[GGA-PBE] HfSn2SSe5, two-dimensional crystal, uniaxial Δa/a0 = +0.5%, with a the shortest lattice vector (remark: doubtful): ionization potential (IP) = 6.0 eV
[GGA-PBE] SmPtSi3 in I4mm, under biaxial strain of -1.5% in the (001) plane: magnetization M = 1.1 μ_B/atom
[PET-MAD-S 1.6 (machine-learned potential)] InAl2GaAs3Sb in P1, ordered P1 structure with 54% unlike-atom pairs: cell volume per atom = 26 Å³ per atom
[PET-OMat-S (machine-learned potential)] YbMg2Sb2 in P-3m1, +0.75% biaxial strain in the (0001) plane (remark: doubtful: it relaxed to a cell whose proportions differ from the given one's by over 8%): min. optical phonon freq. at Γ (imag. as negative) = 84.14 cm-1
[rVV10] ordered SnS0.5Se0.5 in Pmn2_1: min. optical phonon freq. at Γ (imag. as negative) = 32.05 cm-1
[r²SCAN+D3(BJ)-ATM] CuInO2 in P3m1: cell volume per atom = 14 Å³ per atom; vs lab value: CuInO2 (R-3m): volume = 13.60 Å³/atom (diffraction)
[GGA-PBEsol] CdNiO2 in R-3m: max. atomic spin moment ms = 1.462 μ_B
[GGA-PBEsol] PbCaHf2O6 in P4/mmm, at 1.5 GPa: calculated bandgap energy = 3.2 eV